Simulation summary

| compound | symmetry | system | functional | remark | theoretical band gap [eV] | expt. |
|---|---|---|---|---|---|---|
| LaPdAg2In4 | R-3m | (10-10) surface, 6.7 Å film | HSE | - | 0.00 | - |
| CdHg3Se3Te | R3m | - | SCAN0 | doubtful: the run may have ended in a false, metastable or unconverged electronic or spin state | 0.51 | - |
| rhombohedral SrCa₂Zn₂Ga₂ (112̄0) | R3̄m | 6.7 Å film | r²SCAN | - | 0.00 | - |
| monoclinic tungsten dioxydichloride | Cc | two-dimensional crystal, 2 layers | MGGAC | - | 2.72 | bulk WO2Cl2 (Cc): band gap = 2.8 eV (UV-vis diffuse reflectance) |